First-principles data

Compound; Space group; System; Functional; Result; expt.
palmierite-type barium orthovanadate; -; -; r²SCAN; "electrons' distance to the next band at their edge 0.36 eV; holes' least distance to the next band, among the states near their edge 0.00 eV; hole mass in the lightest direction 2.21 mₑ; hole mass in the heaviest direction 5.66 mₑ; distance from the holes' edge to the other spin's 0.00 eV; holes' distance to the next band at their edge 0.00 eV"; -
Ga3Pt2; P-3m1; -; r²SCAN; net magnetic moment 0.00 μB per atom; -
Mo2C; Pbcn; (121) surface; r²SCAN; surface energy 2.81 J/m²; -
Gd2HgS4; Fd-3m; gap: HSE06, wavelength: 589, thickness: 500; r2SCAN with independent particles and HSE06's gap, where absorption reaches 1 per μm; photon energy at which absorption reaches 1 per μm 1.22 eV; -
InTaSe2; P-6m2; -; r2SCAN+rVV10; "surface energy of the lowest termination of the easiest face 0.31 J/m²; work function of the lowest termination of the easiest face 5.46 eV"; -
PbTe2; I4/mcm; -; PBEsol; calculated band gap 0.00 eV; -
Cd3O2S; Cc; -; HSE06; calculated least direct gap 1.14 eV; -
Ag16Sn7TaTe16Se8; Pm; -; r2SCAN+rVV10; "density 6.06 g/cm³; energy above competing phases 92 meV/atom; cohesive energy 3.17 eV/atom; states at Fermi level 0.02 per eV per atom"; -
zircon-type hafnium orthosilicate; -; -; r2SCAN, quasi-harmonic to first order; "mean linear thermal expansion at 300 K by r2SCAN 2.8 10⁻⁶/K; mean linear thermal expansion from 300 to 1000 K by r2SCAN 3.9 10⁻⁶/K; mean Grüneisen parameter at 300 K by r2SCAN 0.76; thermal pressure coefficient at 300 K by r2SCAN 1.93 MPa/K"; linear thermal expansion coefficient 2.77 10⁻⁶/K (polycrystal, 298 K, high-temperature XRD)
CHf2N4; P-3m1; temperature: 300; PET-OMAD, anharmonic (SCPH), on a structure that the potential relaxed and DFT didn't; "lowest static frequency in the superlattice at 300 K by SCPH in a learned potential 18 cm⁻¹; static frequency of the softest mode that doubles the cell at 300 K by SCPH in a learned potential 18 cm⁻¹; anharmonicity σ, with zero-point motion, at 300 K by SCPH in a learned potential 0.25; vibrational free energy at 300 K by SCPH in a learned potential 63.0 meV per atom; temperature from which it is stable by SCPH in a learned potential 0.0 K; anharmonicity σ, without zero-point motion, at 300 K by SCPH in a learned potential 0.25"; -
CaLaAlO4; Cmcm; -; HSE06; calculated least direct gap 4.76 eV; -
Ga3ZnZr4; Pmm2; -; r²SCAN; formation energy -0.60 eV per atom; -